monoclinic HgSO4 (mercuric sulfate) [C2/c]; r²SCANh; theoretical band gap 3.70 eV; vs experiment: HgSO4 (Pmn21): band gap = 4.13 eV (298 K, UV-Vis-NIR transmittance)
orthorhombic Cs1 Mg2 P3 Zn2 [Pmmm]; HSE06; theoretical band gap 1.79 eV
monoclinic Bi2 Hf5 S13 [C2/m]; HSE06; theoretical band gap 1.72 eV
tetragonal F4 In1 Li1 [I41/a]; HSE06; theoretical band gap 6.81 eV